DFT results

ordered Ge1.5Si1.5N4 (C2), at the lattice parameters of Zr3Si3N8 | PBE (remark: doubtful) | direction-averaged hole mass m_h (harmonic mean): 1.448 mₑ
BaSnO3 (barium tin oxide) (Imma), initial structure: Imma | PBEsol | V/N: 14.0 Å^3/atom [observed: BaSnO3 (Pm-3m): volume = 13.87 Å³/atom (diffraction)]
ReWMo2S8 (P-6m2) | r2SCAN | calculated E_gap: 0.00 eV
C2 Ge2 Si3 Ta1 (P3m1) | r²SCAN+rVV10 | V/N: 14.8 Å^3/atom